{"formula": "monoclinic Pd2Pt2GeSi3", "sg": "Pm, #6", "case": "(001) in-plane biaxial strain of -1%", "xc": "GGA-PBE", "volume [Å³ per atom]": 16}
{"formula": "tetragonal CrWO6", "sg": "P4/mmm, #123", "xc": "revPBE", "volume [Å³ per atom]": 13}
{"formula": "orthorhombic Co2TaZr2Si3", "sg": "Cmc2_1, #36", "case": "(001) in-plane biaxial strain of -0.8%", "xc": "PET-OMat-S (machine-learned potential)", "volume [Å³ per atom]": 15}
{"formula": "FeSi-type BeAu", "xc": "DFT-LDA", "volume [Å³ per atom]": 12, "expt.": "volume 12.71 Å³/atom (diffraction)"}
{"formula": "monoclinic SnCdAgIr", "sg": "P2_1, #4", "case": "(100) in-plane biaxial strain of -0.8%", "xc": "GGA-PBE", "volume [Å³ per atom]": 19}
{"formula": "L12 SnMg3", "xc": "MS2", "volume [Å³ per atom]": 22}
{"formula": "AuCu3-type YSn3", "sg": "Pm-3m", "xc": "r²SCAN", "volume [Å³ per atom]": 26}
{"formula": "Nb", "xc": "vdW-DF-cx", "volume [Å³ per atom]": 18, "expt.": "volume 18.07 Å³/atom (diffraction)"}
{"formula": "orthorhombic MoWSSe3", "sg": "Pmn2_1, #31", "case": "(010) in-plane biaxial strain of -0.5%", "xc": "PBE+D3(BJ)", "volume [Å³ per atom]": 19}
{"formula": "CuBiBr2I2", "sg": "P2/m", "case": "at 3 GPa", "xc": "PET-OMAD-S+D3(BJ) (machine-learned potential)", "volume [Å³ per atom]": 27}
{"formula": "wurtzite CdS", "sg": "P6_3mc, #186", "xc": "PBE+D3(BJ)", "volume [Å³ per atom]": 25, "expt.": "volume 25.12 Å³/atom (diffraction)"}
{"formula": "cubic Os2KS6", "sg": "Fd-3m, #227", "case": "at p = 8 GPa", "xc": "GGA-PBEsol", "volume [Å³ per atom]": 20}
{"formula": "W5Mo2N7", "sg": "P-6m2", "xc": "MACE-MPA-0 (machine-learned potential)", "volume [Å³ per atom]": 10}
{"formula": "hexagonal SiO2", "sg": "P6_222, #180", "xc": "r²SCAN+D4", "volume [Å³ per atom]": 14, "expt.": "volume 13.23 Å³/atom (diffraction)"}
{"formula": "PbBi2Te4", "sg": "I-4m2", "xc": "GFN1-xTB (tight binding)", "volume [Å³ per atom]": 32}
{"formula": "rhombohedral ScInZn3O6", "sg": "R3m, #160", "xc": "DFT-LDA", "volume [Å³ per atom]": 12}